Computed values

Task: estimate the r2SCAN+rVV10 result for Ca3Au2Bi2 (Immm, #71).
Answer: shear modulus 12 GPa and Young's modulus 33 GPa

Task: estimate the DFT-r2SCAN result for Y2Mo4O15 (010) (P21/c, #14).
Answer: surface energy 0.56 J/m2

Task: estimate the r2SCAN+rVV10 result for Ga2Se5 (C2/c, #15) (non-spin-polarized).
Answer: energy of formation -0.47 eV/atom

Q: What does HSEsol give for CaZn7Sn8As16 (I-4, #82)?
A: The net moment is 0.00 μB/atom.

As measured, InP (F-43m) has a volume of 25.27 Å³/atom (diffraction).
Task: estimate the DFT-r2SCAN result for wurtzite InP (P63mc, #186).
Answer: volume 25.8 Å³/atom

Q: What does DFT-r2SCAN give for Lu3NiRh2 (P4/mmm, #123)?
A: The bulk modulus is 123 GPa.

Task: estimate the r2SCAN+rVV10 result for La4ScTe5 (R-3m, #166).
Answer: volume 31.9 Å³/atom

In the lab, MgTiO3 (R-3) shows a band gap of 3.7 eV (geikielite) and a density of 3.895 g/cm³ (geikielite, 299 K, X-ray cell volume).
Task: estimate the HSEsol result for geikielite (MgTiO3).
Answer: calculated least direct gap 5.42 eV, density 4.00 g/cm³ and energy above competing phases -18 meV/atom

Q: What does DFT-r2SCAN give for PdAuPb (Cmcm, #63)?
A: The volume is 20.2 Å³/atom.

Q: What does DFT-r2SCAN give for BaRh2Si2 (P21/c, #14)?
A: The shear modulus is 44 GPa and the Young's modulus is 116 GPa.

Q: What does DFT-HSE06 give for Bi2WO4(TeO3)2 (C2/c)?
A: The calculated band gap is 3.92 eV.

Q: What does r2SCAN+rVV10 give for PdRh2Te6 (C2/m, #12)?
A: The energy of formation is -0.42 eV/atom.

Q: What does r2SCAN, harmonic give for TeSO4 (Cc)?
A: The lowest optical phonon at Γ (negative if imaginary) by r2SCAN is 78 cm⁻¹, the highest phonon at Γ without the LO shift by r2SCAN is 1028 cm⁻¹, the lowest phonon among the waves that double the cell (negative if imaginary) by r2SCAN is 37 cm⁻¹, the most imaginary phonon (negative, or 0 if there is none) by r2SCAN is 0 cm⁻¹, the top of the phonon spectrum by r2SCAN is 1085 cm⁻¹ and the mean phonon frequency by r2SCAN is 389 cm⁻¹.

Experimentally, CaMg2As2 (P-3m1) has a density of 3.4 g/cm³ (Al2CaSi2 type, X-ray density).
Q: What does HSE06+D3 give for CaMg2As2 (P-3m1, #164)?
A: The calculated least direct gap is 2.69 eV, the calculated band gap with spin-orbit coupling is 1.75 eV, the density is 3.59 g/cm³ and the energy above competing phases is -115 meV/atom.

Task: estimate the r2SCAN+rVV10 result for P4S6 (P21/m).
Answer: depth of the self-trapped hole's level 0.53 eV and hole self-trapping energy 0.092 eV

Task: estimate the a Pourbaix diagram (r2SCAN, with tabulated energies of ions and oxides) result for Ruddlesden–Popper Sr3Ti2O7 (pH: 7).
Answer: driving force to decompose in water at pH 7 and 1.23 V 0.25 eV per atom, share of its atoms other than O and H that dissolve or leave as gas at pH 7 and 1.23 V 60 % and volume of the solids with oxygen that it turns into at pH 7 and 1.23 V, over its own 0.4

Q: What does r2SCANh give for Sm3AuO6 (P-1, #2)?
A: The density is 8.60 g/cm³ and the energy above competing phases is -13 meV/atom.

Q: What does RPBE give for Sc3SiTe2 (C2/m, #12)?
A: The adsorption energy of N by RPBE is -0.79 eV.

Task: estimate the r2SCAN+rVV10 result for Ta2VS6 (Cm).
Answer: barrier to sliding 1.54 meV/Å²

Task: estimate the r2SCAN+rVV10 result for the (2-10) surface of In5SnSb3Te (P1).
Answer: semilocal electron affinity 4.36 eV and semilocal ionisation energy 4.64 eV

Task: estimate the DFT-r2SCAN result for Y2Co3Ru3B4 (P6/mmm, #191).
Answer: energy of formation -0.41 eV/atom

Task: estimate the DFT-PBEsol result for HfPtZn (Pnma, #62).
Answer: net moment 0.00 μB/atom

Task: estimate the DFT-r2SCAN result for AlSiP3 (Pnma, #62).
Answer: energy of formation -0.38 eV/atom

Task: estimate the r2SCAN+U+rVV10 result for Sc7V9O24 (11-3) (P1, #1).
Answer: surface energy 1.34 J/m2